First-principles data

Compound	Space group	System	Method	Remark	Result	observed
ordered Ge0.5Si0.5O2	No. 65	-	HSE06	-	computed min. direct gap 4.675 eV	-
α-Ti	-	+1.5% uniaxial strain along [0001]	GFN1-xTB (tight binding)	-	strain-induced change in total energy 2.862 meV/atom; uniaxial stress σ (positive in tension) 2.393 GPa	-
NbWMoS6	-	sheet	LDA	-	computed band gap Eg 0.00 eV	-
ordered Hg0.2Zn0.8Se0.8Te0.2	No. 44	+2.4% biaxial strain in the (001) plane	r2SCAN	-	hole effective mass (harmonic mean over directions) 0.212 m₀	-
Si-I	-	-	MEAM (force field)	-	volume per atom 20.0 Å³/atom	volume = 20.02 Å³/atom (diffraction)
ordered Mg0.5Zn0.5O	No. 8	-	LDA	-	hole effective mass (harmonic mean over directions) 0.859 m₀	-
InScO3	No. 160	-	SevenNet-0+D3(BJ) (machine-learned potential)	-	bulk modulus K 162 GPa	-
wurtzite GaN	-	-	PET-OMat-S (machine-learned potential)	-	bulk modulus K 171 GPa	bulk modulus = 193 GPa (hexagonal, Voigt average of measured single-crystal stiffnesses)
α-Fe	-	-	PBE	-	bulk modulus K 196 GPa	bulk modulus = 170 GPa (isothermal)
zinc blende CuI	-	-0.75% biaxial strain in the (111) plane	PBEsol	-	electron effective mass m* 0.14 m₀	unstrained CuI (F-43m): electron mass = 0.3 m_e (quoted handbook value)
Ni3Ag3Sn2	No. 99	at 10 GPa	PBE	-	volume per atom 15.0 Å³/atom	-
La5Fe2Co17	R-3m	-	PBE	-	a 5.099 Å; unit-cell parameter c 48.20 Å	-
CdTaSbO6	No. 216	-	SevenNet-0+D3(BJ) (machine-learned potential)	without LO-TO splitting	highest Γ-point phonon frequency 951 cm-1	-
Hf2CSi	No. 166	+1% biaxial strain in the (0001) plane	SevenNet-0 (machine-learned potential)	-	strain-induced change in total energy 2.174 meV/atom; mean in-plane stress σ∥ (positive = tensile) 2.189 GPa	-
LiLa4AuO8	No. 65	+1.5% uniaxial strain along [001]	PBEsol	-	volume per atom 14.5 Å³/atom	unstrained LiLa4AuO8 (Cmmm): volume = 14.80 Å³/atom (diffraction)
Hf2Ti2MoN5	No. 160	-	LDA	-	formation energy per atom -2.06 eV/atom	-
SrMnF4	No. 140	-	CHGNet 0.3.0 (machine-learned potential)	doubtful: the cell is unstable against strain in DFT	bulk modulus K 61 GPa	-
GeSb2Se4	I-4m2	at 0.5 GPa	PBEsol	-	a 5.634 Å; unit-cell parameter c 11.10 Å; density 5.957 g/cm3; avg. NN distance rNN 2.782 Å; minimum first-shell distance around Ge 2.734 Å; maximum distance from Ge to its first-shell neighbors 2.817 Å	-
CsKHfF6	No. 156	-	PET-MAD-S 1.6 (machine-learned potential)	-	formation energy per atom -3.71 eV/atom	-
CoNiSi	F-43m	-	PBEsol	-	formation energy per atom -0.08 eV/atom	-
ZrVN2	P4/mmm	-	PBEsol	doubtful	spin polarization near the Fermi level 25.58 %; maximum local spin moment 0.520 μB	-
B27 TiSi	-	-1.5% uniaxial strain along [010]	r2SCAN	-	lowest optical phonon frequency at Γ (imaginary shown as negative) 172.3 cm-1	-
CsY2CAs	P4mm	+1% biaxial strain in the (001) plane	HSE06@PBE	-	computed band gap Eg 1.15 eV	-
MoReSe4	No. 187	at 2 GPa	optB88-vdW	-	N(E) within ~0.2 eV of EF 0.656 states/eV per atom	-